First-principles data

Mn2CaNAs (Cmcm, No. 63), neutral Ca vacancy defect (Vac_Ca), 30-site supercell
functional: DFT-HSE06
calculated largest spacing between adjacent energy levels near the Fermi level: 1.281 eV
calculated highest occupied to lowest unoccupied eigenvalue gap: 0.000 eV

MgSr2TeO6 (C2/m, No. 12), Cl atom occupying an O lattice site (Cl_O) (5-fold site), 1 of 24 replaced
functional: HISS
calculated largest spacing between adjacent energy levels near the Fermi level: 3.005 eV
calculated highest occupied to lowest unoccupied eigenvalue gap: 1.661 eV
M_tot per cell: 1 Bohr magnetons
largest on-site spin moment: 0.160 Bohr magnetons

ZrGeO4 (I41/a), Bi substituting for Zr, 25% Bi
functional: DFT-HSE06
calculated largest spacing between adjacent energy levels near the Fermi level: 3.223 eV
calculated highest occupied to lowest unoccupied eigenvalue gap: 0.349 eV
M_tot per cell: 1 Bohr magnetons
largest on-site spin moment: 0.198 Bohr magnetons

GeSb2SeTe3 (Pm, No. 6)
functional: r²SCAN+rVV10
calculated largest spacing between adjacent energy levels near the Fermi level: 0.325 eV
calculated highest occupied to lowest unoccupied eigenvalue gap: 0.325 eV

BiLi2CsBr6 (R-3, No. 148), Ni atom occupying a Li lattice site (Ni_Li), 1 of 6 replaced
functional: DFT-HSE06
remark: doubtful
calculated largest spacing between adjacent energy levels near the Fermi level: 1.415 eV

Co2PbF6 (P-31m, No. 162), neutral Pb-on-Co antisite defect (Pb_Co), 27-site supercell
functional: DFT-HSE06
remark: doubtful: the result may owe much to the strain of another method's geometry
calculated largest spacing between adjacent energy levels near the Fermi level: 3.093 eV
calculated highest occupied to lowest unoccupied eigenvalue gap: 3.093 eV

CuCNS (P63mc, No. 186)
functional: DFT-r2SCAN
calculated largest spacing between adjacent energy levels near the Fermi level: 2.171 eV
calculated highest occupied to lowest unoccupied eigenvalue gap: 2.171 eV
experiment: band gap 3.6 eV

In2Sc3YN6 (C2, No. 5)
functional: DFT-HSE06
calculated largest spacing between adjacent energy levels near the Fermi level: 2.621 eV
calculated highest occupied to lowest unoccupied eigenvalue gap: 2.621 eV